DFT results

formula  symmetry  system  experiment  method  remark  result
HfZrTi₂N₄  No. 160  +3% biaxial strain in the (0001) plane  -  AM05  -  electronic density of states near the Fermi level (within about 0.2 eV) 0.365 states/eV per atom
BeIn₂P₂S  No. 187  -  -  rSCAN  -  theoretical minimum direct band gap 0.771 eV
CdSbSnBr  No. 59  -  -  PET-OMAD-S (machine-learned potential)  -  E_form -0.26 eV/atom
Dy₃Ni₁₃B₂  No. 191  -  -  PBE  -  volume per atom 12.7 Å³/atom
RuCoNiSi₆  No. 156  +1.5% biaxial strain in the (10-10) plane, other dimensions held  -  PBEsol  -  avg. NN distance r_NN 2.332 Å; shortest Si–neighbor distance in the first coordination shell 2.283 Å; distance from Si to its farthest first-shell neighbor 3.007 Å
LiPdAl2  Fm-3m  -  -  LDA  -  electronic density of states near the Fermi level (within about 0.2 eV) 0.224 states/eV per atom; mean Fermi velocity ⟨v_F⟩ 10.73 10⁵ m/s
CdZn₅SeTe₅  No. 156  +0.8% biaxial strain in the (11-20) plane  -  PET-OMAD-S (machine-learned potential)  -  volume per atom 28.3 Å³/atom
NiCu₂Zn  No. 123  +2% biaxial strain in the (001) plane  -  r²SCAN  -  electronic density of states near the Fermi level (within about 0.2 eV) 0.274 states/eV per atom; mean Fermi velocity ⟨v_F⟩ 6.731 10⁵ m/s; strain energy per atom 5.069 meV/atom; ⟨σ_∥⟩ (tension positive) 3.323 GPa
TiPt₃SSe₇  No. 6  +0.8% uniaxial strain along [010]  -  PBE+D3(BJ)  doubtful: it relaxed to a cell whose proportions differ from the given one's by over 8%  volume per atom 20.1 Å³/atom
ordered In₀.₇₅Ga₀.₂₅Se  No. 156  -2.4% uniaxial strain along [1-100]  -  PET-OMat-S+D3(BJ) (machine-learned potential)  -  strain energy per atom 3.041 meV/atom; axial stress under uniaxial loading (tensile positive) -1.450 GPa
ordered Hf₀.₂₅Zr₀.₇₅Si  No. 6  +2.4% shear strain between [100] and [010]  -  vdW-DF-cx  -  electronic density of states near the Fermi level (within about 0.2 eV) 0.255 states/eV per atom; strain energy per atom 2.558 meV/atom; shear stress component 1.962 GPa
ordered Sn₀.₂₅Ge₀.₇₅  No. 187  -2% biaxial strain in the (0001) plane  -  PET-MAD-S 1.6+D3(BJ) (machine-learned potential)  -  strain energy per atom 7.586 meV/atom; ⟨σ_∥⟩ (tension positive) -2.430 GPa
NbMo₂Se₄  No. 12  +3% uniaxial strain along [001]  -  PBE  -  volume per atom 19.6 Å³/atom
Sc₂GaN₃  No. 164  on the lattice of Sc2AlN3  -  SevenNet-l3i5 (machine-learned potential)  -  lowest Γ-point phonon frequency excluding acoustic modes (imaginary reported as negative) 96.82 cm⁻¹
ordered Hf₀.₅Zr₀.₅N  No. 187  -  -  revPBE  doubtful: it includes the strain energy of another functional's geometry  E_form -1.74 eV/atom
CrVO₄  No. 113  -  -  PBE  -  a 4.553 Å; unit-cell parameter c 5.750 Å; density 4.651 g/cm3; avg. NN distance r_NN 1.889 Å; shortest Cr–neighbor distance in the first coordination shell 1.933 Å; distance from Cr to its farthest first-shell neighbor 1.961 Å
MnFeSb₂O₆  No. 8  -  -  MACE-MPA-0 (machine-learned potential)  doubtful: it relaxed to a cell whose proportions differ from the given one's by over 8%  volume per atom 13.9 Å³/atom
WPt2O6  -  sheet  -  PBEsol  -  avg. NN distance r_NN 2.000 Å; vertical distance between the top and bottom atoms 2.434 Å; a 5.125 Å; avg. NN distance at the O site (3 neighbors) 2.103 Å
BaCaZr2O6  P4/mmm  at 3 GPa  -  PBE  -  electron band mass 0.50 m_0
Rh2Ni  P-3m1  -  -  r²SCAN  -  electronic density of states near the Fermi level (within about 0.2 eV) 1.334 states/eV per atom; mean Fermi velocity ⟨v_F⟩ 3.925 10⁵ m/s; degree of spin polarisation around E_F -6.58 %; maximum spin magnetic moment on a single atom 0.887 Bohr magnetons
Ba₂FeTeO₆  No. 225  -  -  revPBE  -  maximum spin magnetic moment on a single atom 3.893 Bohr magnetons
ZrN  P63/mmc  +3% biaxial strain in the (0001) plane, other dimensions held  unstrained ZrN (NaCl type, Fm-3m): band gap = 0 eV (a metal, no gap)  r²SCAN  -  theoretical VBM–CBM gap 0.00 eV
zircon-type ZrSiO₄  -  -4.5% uniaxial strain along [110]  unstrained ZrSiO4 (zircon, tetragonal, I41/amd): highest zone-centre phonon = 1008 cm⁻¹ (Raman spectroscopy)  r²SCAN  without LO-TO splitting  top zone-centre optical mode 1022 cm⁻¹
LiAsBr₄  No. 12  -  -  HSE06@PBE  -  theoretical minimum direct band gap 3.019 eV
NaGaF₄  No. 166  -  -  PBEsol  -  theoretical VBM–CBM gap 4.43 eV
HfNb₃Si₄  No. 25  -  -  PET-OMAD-S (machine-learned potential)  -  incompressibility 156 GPa
InN  -  -  a = 3.548, c = 5.703 Å, density = 6.81 g/cm³ (298 K)  PBEsol  -  a 3.539 Å; unit-cell parameter c 5.716 Å; density 6.901 g/cm3; avg. NN distance r_NN 2.157 Å; shortest N–neighbor distance in the first coordination shell 2.157 Å; distance from N to its farthest first-shell neighbor 2.166 Å
Sb  Im-3m  -  -  LDA  doubtful  electronic density of states near the Fermi level (within about 0.4 eV) 0.603 states/eV per atom
ordered Cd₀.₇₅Zn₀.₂₅Se  No. 6  -  -  LDA  doubtful: it includes the strain energy of another functional's geometry  E_form -0.54 eV/atom
rock-salt HfN  -  -  C44 = 150 GPa (295 K, neutron scattering), Poisson's ratio = 0.25 (cubic), Debye temperature = 421 K (B1, calorimetric, computed per mole of metal atoms only, low-temperature specific heat)  r²SCAN  -  stiffness matrix element C44 127.2 GPa; Hill-averaged Poisson ratio 0.259; polycrystalline longitudinal sound velocity 6.092 km/s; speed of sound (shear waves, polycrystal) 3.477 km/s; θ_D from elastic constants 510.0 K
Pt3Cu  Pmmm  -1.2% uniaxial strain along [001]  -  PBE  doubtful  axial stress under uniaxial loading (tensile positive) -2.673 GPa
SnGeSi2O8  Immm  +2% uniaxial strain along [100]  -  r²SCAN  -  volume per atom 9.3 Å³/atom